Simulation summary

When α-Sr$_{3}$P$_{2}$O$_{8}$ (R$\bar{3}$m, no. 166) (+0.8% (0001) biaxial strain) is calculated with LDA, the a is 5.349 angstrom, the lattice parameter c is 19.42 angstrom, the crystallographic density D$_{x}$ is 4.688 g/cm3, the average distance from each atom to its closest neighbor is 1.749 angstrom, the shortest Sr nearest-neighbour distance is 2.384 angstrom and the maximum distance from Sr to its first-shell neighbors is 2.729 angstrom. Experimentally, unstrained Sr3P2O8 (trigonal, R-3m) has a density of 4.53 g/cm³. Experimentally, unstrained Sr3P2O8 (R-3m) has a = 5.378, c = 19.754 Å (diffraction). We ran HSE06 on a free-standing 2D crystal of ordered CdSe$_{0.5}$Te$_{0.5}$ (remark: doubtful: the step to a band edge, which was taken from another method's bands, may not hold here) and found that its valence band maximum below the vacuum level is 4.9 eV. We ran r2SCAN on fluorite-type PtGa2 (Fm-3m) and found that its density of states within about 0.2 eV of the Fermi energy is 0.356 states/eV per atom, its average Fermi velocity is 11.32 10⁵ m/s, its Voigt–Reuss–Hill shear modulus is 31.48 GPa, its Young's modulus (Voigt–Reuss–Hill average) is 87.66 GPa, its stiffness matrix element C11 is 157.3 GPa and its stiffness matrix element C12 is 125.2 GPa. We ran PBE on orthorhombic Mg$_{2}$SiO$_{4}$ (Pbam, no. 55) (at 7.5 GPa) and found that its average volume per atom is 9 Å^3/atom. In the lab, Mg2SiO4 (Pnma) at ambient pressure shows a volume of 10.37 Å³/atom (295 K, diffraction). When CdHfO3 (Cm) is calculated with PBE, the electron band mass is 0.34 m₀. When high quartz (SiO$_{2}$) (at 2.5 GPa) is calculated with PBE, the electron band mass is 0.52 m₀. In the lab, SiO2 (amorphous) shows an electron mass of 0.5 m_e (film, tunnelling effective mass, thermally grown thin oxide, Fowler-Nordheim tunnelling). We ran SCAN on Mg3Ge (P63/m) (remark: doubtful: it includes the strain energy of another functional's geometry) and found that its enthalpy of formation is -0.1 eV/atom. When trigonal ordered In$_{0.5}$Ga$_{0.5}$Se (P3m1, no. 156) (-3% [11$\bar{2}$0] uniaxial strain) is calculated with r2SCAN+rVV10, the hole effective mass m$_{h}$* harmonically averaged over directions is 0.275 m₀.